r²SCAN run on intermetallic TaNiIr (space group Imm2, No. 44) finished: volume per atom = 14.2 Å³/atom
r2SCAN+rVV10 run on calcium yttrium antimonide Ca3YSb3 (space group C2, No. 5) finished: volume per atom = 29.4 Å³/atom
r2SCAN+U run on cadmium manganese chromium oxide CdMnCrO4 (space group C2/c, No. 15) finished: volume per atom = 11.6 Å³/atom
r²SCAN run on defect chalcopyrite CdAl2Se4 (space group I-4, No. 82) finished: volume per atom = 26.1 Å³/atom [measured: volume 25.20 Å³/atom (diffraction)]